DFT results

(101)-oriented PtAl4Ge surface in #123, film thickness 3.4 Å
functional: HSE06
calculated energy gap: 0.00 eV

zinc sulfide in #21
functional: r2SCAN+D3(BJ)
average volume per atom: 17.5 Å³ per atom
measured: ZnS (8-layer polytype, P63mc): volume 19.71 Å³/atom (diffraction)

c-boron nitride, Co dopant on a B site, doped with 12.5% cobalt
functional: PBEsol
remark: doubtful: the moment doesn't fit the electron count, so bands are partly filled on this k-mesh
total spin magnetic moment of the cell: 1.822 μB
maximum local spin moment: 1.172 μB

(100)-oriented In5AsSb4 surface in #44, film thickness 9.1 Å
functional: HSE06
calculated energy gap: 1.33 eV

(110)-oriented MgAg2Zn surface in #225, film thickness 6.8 Å
functional: PBEsol
average DOS within approximately ±0.2 eV of the Fermi level: 0.403 states/eV per atom

VTe5 in #63, 2D slab, 2 monolayers
functional: PBEsol
total magnetic moment per atom: 0.16 μB/atom

MnFeNi6 in #123, Co dopant on a Ni site (site 5 of 5), doped with 8.33% cobalt
functional: PBEsol
unit-cell parameter a: 3.488 angstrom
cell length c: 14.08 angstrom
average bond length at the dopant site (12 nearest neighbors): 2.467 angstrom
per-atom volume change ΔV/V0: -0.143 %

FeSnPb in #46
functional: r2SCAN
total magnetic moment per atom: 0.90 μB/atom

Cr3B2 in #127, neutral B monovacancy, B-rich environment, 30 atoms per supercell
functional: r2SCAN
formation energy: 1.80 eV

Mg2Rh in #140, Cd dopant on a Mg site, 1/16 substitution
functional: AM05
remark: doubtful: it includes the strain energy of another functional's geometry
energy of substitution: 0.26 eV

TaSn3Te4S2Se2 in #6
functional: rev-vdW-DF2
average volume per atom: 28.2 Å³ per atom

(010)-oriented TiPtSi2 surface in #31, film thickness 5.6 Å
functional: HSE06
remark: doubtful: it includes the strain energy of another functional's geometry
surface formation energy: 1.53 J/m^2

silicon disulfide in #33
functional: PBEsol
average volume per atom: 21.5 Å³ per atom
measured: SiS2 (I-42d): volume 21.34 Å³/atom (diffraction)

W2Mo2GeSi7 in #99, neutral W monovacancy (next to 4 Ge and 6 Si), 48-site supercell, all Δμ = 0 relative to the elemental phases
functional: PBEsol
formation energy: 3.05 eV

SrI4 in #2, neutral Sr monovacancy, Sr-rich environment, 30 atoms per supercell
functional: HSE06
remark: doubtful: it includes the strain energy of another functional's geometry
formation energy: 7.41 eV

europium(III) fluoride in #62
functional: vdW-DF2
total magnetic moment per atom: 1.50 μB/atom